{"compound": "CdIn4Sb4Se", "space_group": "R3m", "system": "temperature: 300, mass of: Cd, mass: 300.0", "method": "Boltzmann equation in r2SCAN, with Cd's mass set to 300", "remark": "without scattering by electrons", "mean lattice thermal conductivity at 300 K by the Boltzmann equation in r2SCAN, with one element's mass changed [W/(m K)]": 4.01, "lattice thermal conductivity in its best direction at 300 K by the Boltzmann equation in r2SCAN, with one element's mass changed [W/(m K)]": 4.82, "lattice thermal conductivity in its worst direction at 300 K by the Boltzmann equation in r2SCAN, with one element's mass changed [W/(m K)]": 2.39, "ratio of the best direction's lattice thermal conductivity to the worst's at 300 K by the Boltzmann equation in r2SCAN, with one element's mass changed": 2.01, "mean lattice thermal conductivity with one isotope of each element at 300 K by the Boltzmann equation in r2SCAN, with one element's mass changed [W/(m K)]": 4.06, "lattice thermal conductivity along a at 300 K by the Boltzmann equation in r2SCAN, with one element's mass changed [W/(m K)]": 4.82}
{"compound": "Mg₄Rh₇As₆", "space_group": "Im3̄m", "method": "r2SCAN", "volume [Å³/atom]": 15.5, "experimental value": "volume 15.43 Å³/atom (diffraction)"}
{"compound": "rubidium tetrafluoroaluminate (RbAlF₄)", "space_group": "Pmmn", "system": "temperature: 300", "method": "Boltzmann equation in the hybrid HSE06", "mean lattice thermal conductivity at 300 K by the Boltzmann equation in HSE06 [W/(m K)]": 2.79, "lattice thermal conductivity in its worst direction at 300 K by the Boltzmann equation in HSE06 [W/(m K)]": 0.82, "ratio of the best direction's lattice thermal conductivity to the worst's at 300 K by the Boltzmann equation in HSE06": 4.63, "mean width of the phonons, as a share of their frequency, at 300 K by the Boltzmann equation in HSE06 [%]": 6.13, "share of the lattice thermal conductivity that is tunnelling between modes at 300 K by the Boltzmann equation in HSE06 [%]": 21.76}
{"compound": "dolomite-type MgSn(BO₃)₂", "method": "r2SCAN", "remark": "without LO-TO splitting", "highest zone-center phonon [cm-1]": 1247}
{"compound": "lanthanum oxytelluride (La₂O₂Te)", "space_group": "I4/mmm", "method": "r2SCAN", "density [g/cm³]": 6.47, "energy above competing phases [meV/atom]": -219, "cohesive energy [eV/atom]": 6.46}
{"compound": "ThTa2O7", "space_group": "C2/m", "system": "(401) surface", "method": "r2SCAN", "surface energy [J/m2]": 0.96}
{"compound": "ScInO₃", "space_group": "P6₃/mmc", "method": "r2SCAN", "volume [Å³/atom]": 12.9}
{"compound": "HgGaSbTe", "space_group": "R3m", "method": "HSE06", "calculated least direct gap [eV]": 0.23}